Calculated properties

Crystal, Symmetry, Case, Method, Remark, Result, experimental value
ordered Mg0.375Zn0.625S0.5Se0.5, Pm, under uniaxial strain of +0.75% in the [010] direction, HSE06@PBE, -, theoretical smallest direct gap 2.949 eV, -
HgMg3S2Se2, P3m1, -, MACE-MPA-0 (machine-learned potential), -, lowest optical phonon at the zone centre (negative if imaginary) 29.16 cm⁻¹, -
ordered Sn0.25Si1.25Ge0.5C, R3, -, PBEsol, -, formation energy 0.28 eV/atom, -
Ni2MnIn, Fm-3m, -, LDA (VWN), -, density of states within about 0.2 eV of the Fermi level 0.702 states/eV per atom; mean Fermi velocity 4.550 10⁵ m/s; spin polarisation near the Fermi level -32.97 %; largest spin moment on one atom 3.443 μB, "ordered moment 3.7 μB (for Mn, 15 K, XMCD)"
cubic perovskite PTO, -, -, GW (G0W0@PBE), -, theoretical smallest direct gap 2.833 eV, -
HfNCl (hafnium nitride chloride), R-3m, "(0001)-plane biaxial strain: +2.4%, cell clamped out of plane", PBEsol0, -, theoretical smallest direct gap 4.173 eV, "unstrained HfNCl (R-3m): smallest direct gap 4.0 eV (powder, optical spectroscopy)"
Pt3Cs2S2Se2, Fmm2, under uniaxial strain of +1.5% in the [100] direction, SevenNet-l3i5 (machine-learned potential), without LO-TO splitting, highest zone-center phonon frequency 306 cm-1, -
ZrPt3Si3Ge, Pm, +1% biaxial strain in the (001) plane, PET-OMAD-S (machine-learned potential), -, "energy relative to the unstrained cell 2.162 meV/atom; mean in-plane stress, positive in tension 2.185 GPa", -
ordered InTe0.6S0.4, I4/mmm, "uniaxially strained by -4.5% along [100], zero transverse strain", PET-MAD-S 1.6 (machine-learned potential), -, "energy relative to the unstrained cell 14.57 meV/atom; uniaxial stress, positive in tension -3.941 GPa", -
ordered AlP0.875Sb0.125, Cm, -, PBE, -, density 2.631 g/cm³; mean distance to the nearest neighbour 2.395 Å; lattice constant a 25.93 Å; lattice constant b 3.955 Å; lattice constant c 6.848 Å; β of the conventional cell 95.01 °, -
Pt3PdCo3, R3, -, AM05, -, density of states within about 0.2 eV of the Fermi level 0.993 states/eV per atom; spin polarisation near the Fermi level -57.16 %; largest spin moment on one atom 1.960 μB, -
Ta2O5 (tantala), Cmmm, -1.5% (001) biaxial strain, PBE, doubtful, mean electron effective mass 0.41 m_e, -